Calculated properties

When Br2Cl2HgMg in Cm is calculated with HSE06@PBE, the theoretical smallest valence-to-conduction band gap at the same k-point is 3.457 eV. We ran GGA-PBEsol on NbScSi2 in Pmn21 (-1.2% (010) biaxial strain) and found that its volume is 15.9 A^3/atom. When ordered Sn0.5Si0.5O2 in P321 is calculated with HSE03, the theoretical band-gap energy is 3.83 eV. We ran GGA-PBE on magnesium monoxide in P63mc and found that its ρ_calc is 2.742 g/cm³, its mean nearest-neighbour distance is 1.991 angstrom, its unit-cell edge length a is 3.277 angstrom, its cell length c is 10.50 angstrom and its average of the 4 shortest interatomic distances from the O site is 1.994 angstrom. Experiment gives MgO (magnesia, Fm-3m) a density of 3.58 g/cm³. When Nb2O3Se in P3m1 (+3% equibiaxial strain in (0001), other strain components zero) is calculated with r²SCAN, the DOS within ~0.2 eV of E_F is 0.976 states/eV per atom. When zinc-blende cadmium monosulfide (uniaxial strain ∥ [111]: +1.5%) is calculated with PET-OMat-S (machine-learned potential) (remark: without LO-TO splitting), the ω_max(Γ) is 215 cm^-1. Measurements on CdS (F-43m) find a highest zone-centre phonon of 246 cm⁻¹ (film, 4.1 nm, 100 K, in situ resonant Raman). We ran GGA-PBEsol on AuBSi in P63/mmc and found that its ΔH_f is 0.46 eV/atom. When cubic tungstia is calculated with GGA-PBEsol (remark: without LO-TO splitting), the ω_max(Γ) is 573 cm^-1. We ran PET-OMat-S (machine-learned potential) on aluminium nitride (uniaxial [0001] strain of +1.6%, laterally clamped) and found that its minimum optical phonon frequency ω_min at the Γ point (imaginary modes negative) is 234.8 cm^-1. When Ag3FeO8P2 in C2/m is calculated with PBE+U, the ΔH_f is -1.81 eV/atom. When CaO6Sn2Sr in Fm-3m (pressure: 7.5 GPa) is calculated with r²SCAN, the volume is 12.7 A^3/atom. We ran rev-vdW-DF2 on ordered Ge0.25Sn0.75O in Cm (pressure: 2 GPa) and found that its effective mass of electrons is 0.30 m_0. We ran GGA-PBEsol on FeMo7 in Im-3m and found that its DOS within ~0.2 eV of E_F is 0.688 states/eV per atom, its electron spin polarization in an energy window around E_F is 14.38 % and its largest on-site spin moment is 2.025 μB. When trigonal tellurium is calculated with GGA-PBEsol (remark: without LO-TO splitting), the ω_max(Γ) is 125 cm^-1. In the lab, it shows a highest zone-centre phonon of 142 cm⁻¹ (crystalline tellurium, Raman scattering). We ran PET-OMat-S (machine-learned potential) on Ge3Ir4Ni4Si5 in Pm (+3.6% shear deformation between [100] and [001]) and found that its strain energy is 5.480 meV/atom and its τ_shear is 3.472 GPa. We ran rev-vdW-DF2 on ReTe2 in P63/mmc (remark: doubtful) and found that its ΔH_f is 0.21 eV/atom. We ran PET-OMAD-S (machine-learned potential) on calcium metaniobate in P42/mnm (-3.6% equibiaxial strain in (001), other strain components zero) and found that its strain energy is 40.79 meV/atom and its average of the two in-plane principal stresses (tension taken as positive) is -15.73 GPa. When As2Ga3Sb in Imm2 (-3% (100) biaxial strain) is calculated with GGA-PBEsol, the distance from antimony to the furthest atom in its first coordination sphere is 2.588 angstrom and the out-of-plane strain ε_⊥ for the (100) orientation is 2.066 %. When CaS6SnZr2 in P4/mmm is calculated with GGA-PBE, the ρ_calc is 3.580 g/cm³, the mean nearest-neighbour distance is 2.695 angstrom, the unit-cell edge length a is 4.982 angstrom, the cell length c is 9.969 angstrom and the average of the 2 shortest interatomic distances from the S site is 2.492 angstrom. When N2OSiTi in Cc is calculated with GGA-PBE, the reciprocal of the direction-averaged inverse hole effective mass is 1.966 m_0. When CO6SiSr2 in R32 (+3% (0001) biaxial strain) is calculated with GGA-PBE, the volume is 16.1 A^3/atom. We ran r²SCAN on GeMgTl in P63mc and found that its DOS within ~0.2 eV of E_F is 0.388 states/eV per atom. We ran GGA-PBE on Ge3MnS2Se2 in Imm2 and found that its ΔH_f is -0.26 eV/atom. We ran GGA-PBEsol on FeSi-type ruthenium monosilicide in P213 and found that its bulk modulus B is 229 GPa.